Calculated properties

crystal & space group & case & method & remark & result & experiment \\
\hline
Fe1 Mn6 N2 Pt1 & P4/mmm & - & DFT-PBE & doubtful & electronic density of states near the Fermi level (within about 0.2 eV) 0.928 states/eV per atom; spin polarisation in the vicinity of the Fermi level 14.39 %; largest atomic spin magnetic moment 3.225 μB & - \\
Bi1 In1 Se8 Ta2 & P2 & at 0.5 GPa & PBE+D3(BJ) & - & volume per atom 24 Å³/atom & - \\
MnP-type PdGe & - & - & DFT-PBE & - & lattice parameter along the a axis 5.876 Å; b 3.558 Å; unit-cell edge length c 6.347 Å; D_calc 8.963 g cm⁻³; mean nearest-neighbor separation 2.522 Å; min. Pd–1NN distance 2.522 Å & a = 5.8, b = 3.5 Å (powder, X-ray diffraction, on the paper's own axes) \\
BaCaOSe & P4/mmm & - & GW (G0W0 from PBE) & - & calculated Eg^dir 2.888 eV & - \\
Co6GeSi5 & Pmm2 & -1.5% uniaxial strain along [001] & DFT-PBEsol & - & lattice parameter along the a axis 2.743 Å; b 3.424 Å; unit-cell edge length c 14.12 Å; D_calc 7.096 g cm⁻³; mean nearest-neighbor separation 2.325 Å; min. Ge–1NN distance 2.359 Å & - \\
Al2 Ga1 In1 O6 & Cm & +2.25% shear strain between [001] and [010] & DFT-PBEsol & doubtful & hole eff. mass (directional harmonic avg.) 3.901 m_e & - \\
BaWO3 & Pm-3m & - & AM05 & - & volume per atom 13 Å³/atom & - \\
Hg2 La1 & P6/mmm & -2% biaxial strain in the (0001) plane & PET-OMat-S (machine-learned potential) & - & volume per atom 27 Å³/atom & unstrained Hg2 La1 (P6/mmm): volume 25.83 Å³/atom (diffraction) \\